First-principles data

crystal; symmetry; experiment; method; volume per atom [Å³/atom]
defect chalcopyrite magnesium gallium selenide; -; -; r2SCAN+D3; 25.0
cubic CsAuCl₃; -; CsAuCl3 (Fm-3m): volume = 28.61 Å³/atom (diffraction); r2SCAN+rVV10; 26.6
orthorhombic BaMgZnAs₂; Cmme; -; DFT (r2SCAN); 24.5
orthorhombic Ca₃GaAs₃; Pnma; -; r2SCAN+rVV10; 24.2